[r2SCAN+rVV10] Cs3As2Br9 (P-3m1): computed least direct gap = 2.10 eV
[PBE] La2ScAlO6 (#87): computed least direct gap = 3.57 eV
[HSE06] Zn2NCl (#33): computed least direct gap = 3.54 eV; vs measured: band gap 3.21 eV
[HSE06] Cs2AgYBr6 (#225): computed least direct gap = 4.90 eV, density = 4.28 g/cm³, energy above competing phases = 1 meV/atom
[HSE06] Cs2O (#62): computed least direct gap = 2.07 eV; vs measured: Cs2O (R-3m): smallest direct gap 2.2 eV (powder, 4.2 K, optical absorption)
[r2SCAN] Cs3MnO3 (#2): computed least direct gap = 1.21 eV
[HSE06] Y4As2Te3 (#164): computed least direct gap = 1.14 eV
[HSE06] BaBr2·2H2O (C2/c): computed least direct gap = 5.72 eV
[r2SCAN+U] Mn7O8 (#5): computed least direct gap = 0.64 eV
[r2SCAN] TlScSnS3 (#156): computed least direct gap = 1.44 eV
[HSE06] K3WOHS4 (#31): computed least direct gap = 3.27 eV
[HSE06] Sm(SeO3)F (#11) (remark: 4f levels left out): computed least direct gap = 5.67 eV
[r2SCAN] MgS (#160): computed least direct gap = 3.47 eV
[r2SCAN+rVV10] TlBr3 (#214): computed least direct gap = 2.20 eV
[HSEsol] NaGaSiS4 (I222): computed least direct gap = 3.79 eV, density = 2.61 g/cm³, energy above competing phases = 10 meV/atom
[r2SCAN+rVV10] CsNaS3 (Cmc21): computed least direct gap = 1.72 eV
[HSE06] Sb2Te2S (P21/m): computed least direct gap = 1.05 eV
[HSE06] FeW2O6 (#136): computed least direct gap = 1.46 eV
[HSE06] RbSc2SbSe5 (#11): computed least direct gap = 1.91 eV
[HSE06] Ge3N4 (#12): computed least direct gap = 2.90 eV
[HSE06] MnIn3P3Se (#160): computed least direct gap = 1.43 eV
[HSE06] Rb2NaInF6 (Fm-3m): computed least direct gap = 7.80 eV
[r2SCAN+U+rVV10] CoI2 (#33): computed least direct gap = 2.32 eV
[HSE06] PbB4O7 (#31): computed least direct gap = 6.28 eV, computed band gap with spin-orbit coupling = 5.06 eV, density = 5.86 g/cm³, energy above competing phases = -41 meV/atom; vs measured: density 5.85 g/cm³